Ba2OsH6 in Fm-3m by PBEsol -> density 6.109 g/cm³, mean distance to the nearest neighbour 1.980 Å, lattice constant a 8.000 Å, mean distance from the Ba site to its 12 nearest neighbours 2.841 Å
CSiO4 in P2_1 by PBEsol -> density 2.913 g/cm³, mean distance to the nearest neighbour 1.457 Å, lattice constant a 4.478 Å, lattice constant b 4.268 Å, lattice constant c 6.210 Å, β of the conventional cell 90.23 °
Rb3As5O9 in P31m by PBE -> density 3.378 g/cm³, mean distance to the nearest neighbour 1.965 Å, lattice constant a 8.576 Å, lattice constant c 5.981 Å, mean distance from the Rb site to its 7 nearest neighbours 3.161 Å
Y3InGaN5 in R3m by LDA -> density 6.859 g/cm³, mean distance to the nearest neighbour 2.313 Å, lattice constant a 3.340 Å, lattice constant c 39.20 Å, mean distance from the Y site to its 6 nearest neighbours 2.361 Å
MnFeTi4O8 in F-43m, -1% biaxial strain in the (001) plane by PBEsol -> density 4.794 g/cm³, mean distance to the nearest neighbour 1.975 Å, shortest distance from Ti to its first shell of neighbours 2.024 Å, longest distance from Ti to its first shell of neighbours 2.039 Å, strain normal to the (001) plane 1.417 %
LuMn2AlAs in I4mm by PBEsol -> density 8.135 g/cm³, mean distance to the nearest neighbour 2.510 Å, lattice constant a 3.851 Å, lattice constant c 10.64 Å, mean distance from the Lu site to its 16 nearest neighbours 3.139 Å
NaGaSeTe in P3m1 by PBE+D3(BJ) -> density 4.274 g/cm³, mean distance to the nearest neighbour 2.681 Å, lattice constant a 3.925 Å, lattice constant c 17.43 Å, mean distance from the Na site to its 4 nearest neighbours 2.979 Å
Sc5Sn3 in P6_3/mcm by PBEsol -> density 5.332 g/cm³, mean distance to the nearest neighbour 2.897 Å, lattice constant a 8.343 Å, lattice constant c 6.002 Å, mean distance from the Sc site to its first shell of neighbours 3.286 Å [lab value: a = 8.35, c = 6.055 Å (diffraction)]